Calculated properties

## BiSb<sub>3</sub>Se<sub>4</sub>Te<sub>2</sub> [Pm]
HSEsol results
theoretical lowest direct band-gap energy E<sub>dir</sub>: 0.519 eV

## zincblende AlP
PBE0 results
theoretical lowest direct band-gap energy E<sub>dir</sub>: 4.927 eV
experiment: smallest direct gap = 3.62 eV (zincblende, 300 K, excitonic gap, photoluminescence)

## baddeleyite-type TaNO, -2.4% uniaxial strain along [001]
DFT-PBE results
theoretical lowest direct band-gap energy E<sub>dir</sub>: 2.061 eV
experiment: unstrained TaNO (P21/c): smallest direct gap = 2.67 eV (powder, optical)

## 2H-SiC [P6<sub>3</sub>mc]
HSE06@PBE results
theoretical lowest direct band-gap energy E<sub>dir</sub>: 5.060 eV
experiment: SiC (3C, F-43m): smallest direct gap = 6.0 eV (298 K)

## anatase (TiO<sub>2</sub>), -3% biaxial strain in the (001) plane
r2SCAN0 results
theoretical lowest direct band-gap energy E<sub>dir</sub>: 5.357 eV
experiment: unstrained TiO2 (anatase, I41/amd): smallest direct gap = 3.5 eV

## SnHgS<sub>2</sub> [P-6m2]
DFT-HSE06 results
theoretical lowest direct band-gap energy E<sub>dir</sub>: 0.766 eV

## Cu<sub>6</sub>SnMoS<sub>8</sub> [Pm]
PBE0 results
theoretical lowest direct band-gap energy E<sub>dir</sub>: 1.778 eV

## RbPbI<sub>2</sub>Br [P4/mmm], at 1 GPa
rVV10 results
theoretical lowest direct band-gap energy E<sub>dir</sub>: 1.297 eV

## W<sub>2</sub>GeSiO<sub>8</sub> [Cmm2]
LAK results
theoretical lowest direct band-gap energy E<sub>dir</sub>: 0.497 eV

## MoTe2, sheet
HSE03 results
theoretical lowest direct band-gap energy E<sub>dir</sub>: 1.522 eV

## Ga2PAs [P3m1]
B3LYP results
theoretical lowest direct band-gap energy E<sub>dir</sub>: 1.717 eV
experiment: GaP0.5As0.5 (alloy, F-43m): smallest direct gap = 2.04 eV (polycrystal, 1e+17 carriers per cm³, 300 K, electroreflectance)

## PbGeSiO<sub>6</sub> [P2]
LAK results
theoretical lowest direct band-gap energy E<sub>dir</sub>: 1.963 eV

## Ruddlesden-Popper Sr<sub>2</sub>TiO<sub>4</sub> [I4/mmm]
DFT-HSE06 results
theoretical lowest direct band-gap energy E<sub>dir</sub>: 3.610 eV

## rocksalt PbSe [Fm-3m]
PBE0 results
theoretical lowest direct band-gap energy E<sub>dir</sub>: 1.370 eV
experiment: smallest direct gap = 0.29 eV (rocksalt, 300 K, direct)

## Sn<sub>2</sub>S<sub>3</sub>Se [P3m1]
DFT-PBE results
theoretical lowest direct band-gap energy E<sub>dir</sub>: 0.954 eV

## W<sub>4</sub>S<sub>3</sub>Se<sub>5</sub> [P3m1], P3m1 order with 15% unlike pairs
PBE+D3(BJ) results
theoretical lowest direct band-gap energy E<sub>dir</sub>: 1.302 eV

## ZnTe [F-43m], -0.8% biaxial strain in the (001) plane
rSCAN results
theoretical lowest direct band-gap energy E<sub>dir</sub>: 1.831 eV
experiment: unstrained ZnTe (F-43m): band gap = 2.28 eV (298 K)

## BaSrNBr [R3m], -1.2% uniaxial strain along [0001]
HSE06@PBE results
theoretical lowest direct band-gap energy E<sub>dir</sub>: 2.541 eV

## InGa<sub>5</sub>N<sub>6</sub> [Cm]
DFT-PBEsol results
theoretical lowest direct band-gap energy E<sub>dir</sub>: 1.247 eV

## MgTe [F-43m]
DFT-HSE06 results
theoretical lowest direct band-gap energy E<sub>dir</sub>: 3.191 eV
experiment: band gap = 3.4 eV (zincblende, direct, low temperature)

## Sc5InN6 [P2/m], -2% uniaxial strain along [010]
PBEsol0 results
theoretical lowest direct band-gap energy E<sub>dir</sub>: 2.135 eV

## GaAlAs<sub>2</sub> [Pmc2<sub>1</sub>]
DFT-PBEsol results
theoretical lowest direct band-gap energy E<sub>dir</sub>: 0.974 eV

## CaH<sub>2</sub>O<sub>2</sub>, freestanding sheet
HSE06@PBE results
theoretical lowest direct band-gap energy E<sub>dir</sub>: 5.367 eV

## PtS<sub>2</sub>, freestanding sheet, on the lattice of PtSe2
DFT-PBE results
theoretical lowest direct band-gap energy E<sub>dir</sub>: 1.463 eV